Simulation summary

InHf2C MAX phase (P63/mmc) / MACE-MPA-0 (machine-learned potential) / volume per atom 17.7 Å^3/atom
Y2TaN3O (Immm), at 15 GPa / DFT-r2SCAN / volume per atom 12.7 Å^3/atom
monoclinic AlRbP (C2/m) / DFT-PBEsol / volume per atom 25.2 Å^3/atom
orthorhombic NiV (Amm2) / SevenNet-0 (machine-learned potential) / volume per atom 12.0 Å^3/atom
tetragonal Pd5NiSi3 (I-4m2), under uniaxial strain of -1% in the [100] direction / DFT-PBEsol / volume per atom 14.6 Å^3/atom
triclinic V3NbO10 (P1), at p = 1.5 GPa / PET-MAD-S 1.6 (machine-learned potential) / volume per atom 12.6 Å^3/atom
Ni6Nb7 mu phase, under uniaxial strain of -1% in the [1-100] direction / DFT-r2SCAN / volume per atom 14.2 Å^3/atom
hexagonal Pd2Si / DFT-r2SCAN / volume per atom 14.2 Å^3/atom; vs experimental value: volume 13.94 Å³/atom (diffraction)
tetragonal CdNi6Ta (P4/mmm) / DFT (LDA) / volume per atom 11.7 Å^3/atom
tetragonal LiO2Br (P42/ncm), (001) in-plane biaxial strain of +2.4% / MACE-MPA-0+D3(BJ) (machine-learned potential) / volume per atom 14.0 Å^3/atom
monoclinic C4H5N2O3P (P21/c), at p = 4 GPa / rVV10 / volume per atom 8.7 Å^3/atom; vs experimental value: C4H5N2O3P (P21/c) at ambient pressure: volume 10.90 Å³/atom (293 K, diffraction)
Mg3Y4Ag (P4/mmm), -0.5% biaxial strain in the (110) plane / PET-OMat-S (machine-learned potential) / volume per atom 26.3 Å^3/atom
orthorhombic Al4CuNiMo2 (Amm2) / r²SCAN+rVV10 / volume per atom 13.6 Å^3/atom
tetragonal CdSe (P42/mnm) / DFT-PBEsol / volume per atom 29.5 Å^3/atom; vs experimental value: CdSe (P63mc): volume 28.05 Å³/atom (diffraction)
monoclinic NbTaCr2C4 (P2/m) / r²SCAN+rVV10 / volume per atom 10.1 Å^3/atom
Sc2AsSe (Pmmn) / optB86b-vdW / volume per atom 20.3 Å^3/atom
tetragonal NbHf3O8 (P-4m2) / DFT-PBEsol / volume per atom 10.7 Å^3/atom
cubic Ag3Nb (Pm-3m) / DFT-r2SCAN / volume per atom 17.9 Å^3/atom
tetragonal PbCo4Sc5 (P4/mmm) / HSE03 (remark: doubtful: it relaxed to a cell whose proportions differ from the given one's by over 8%) / volume per atom 18.1 Å^3/atom
trigonal PtOsBaO6 (P-31c) / DFT-r2SCAN / volume per atom 15.3 Å^3/atom
monoclinic Zn3Pb3S2Se4 (Cm) / DFT-PBEsol / volume per atom 27.8 Å^3/atom
trigonal TaTiS2Te2 (P3m1) / vdW-DF2 / volume per atom 26.3 Å^3/atom
tetragonal Mg4BaGeSi2 (P4/mmm) / DFT-r2SCAN / volume per atom 22.9 Å^3/atom
Pd4MnNi4 (I4/mmm) / SevenNet-0 (machine-learned potential) / volume per atom 13.1 Å^3/atom